Calculated properties

GaSb3SnZn(010) [No. 44], 8.9 Å thick by hybrid DFT (HSE06) => electron affinity 4.35 eV
NiCo2Pd [P3m1] by hybrid DFT (HSE06) => magnetization M 1.20 μB/atom
FeTa2O6 [C2/m] by DFT (PBEsol) => minimum optical phonon frequency ω_min at the Γ point (imaginary modes negative) -76.38 cm⁻¹
AgCd2In2NaS6 [No. 6] by DFT (LDA) (remark: doubtful: it includes the strain energy of another functional's geometry) => formation energy per atom -0.68 eV atom⁻¹
cubic O2Sn [No. 205], W_Sn, 1 of 8 replaced by DD-r²SCANH (remark: doubtful: the moment doesn't fit the electron count, so bands are partly filled on this k-mesh) => theoretical widest DOS gap near the Fermi level E_F 2.122 eV, theoretical electronic gap between occupied and empty levels 0.000 eV, total spin magnetic moment of the cell 1.75 Bohr magnetons, highest spin moment of any atom 1.340 Bohr magnetons [experiment: undoped O2Sn (P42/mnm): band gap 3.6 eV (300 K, optical)]
L10 CoPt [P4/mmm] by mBEEF => DOS within ~0.4 eV of E_F 0.833 states/eV per atom, spin polarisation near the Fermi level -60.42 %, highest spin moment of any atom 2.135 Bohr magnetons [experiment: ordered moment 1.7 μB (for Co, on a powder)]
CaFeRuSi2 [No. 119], Cu_Fe, 1 of 5 replaced by DFT (PBEsol) (remark: doubtful: the average over energy may be far from the value at the Fermi level itself, and can even change the other way) => DOS within ~0.4 eV of E_F 0.658 states/eV per atom
S7SeTa2W2 [No. 8], two-dimensional (2D) nanosheet, 1L by DFT (r2SCAN) (remark: doubtful) => E_vac − E_VBM 5.89 eV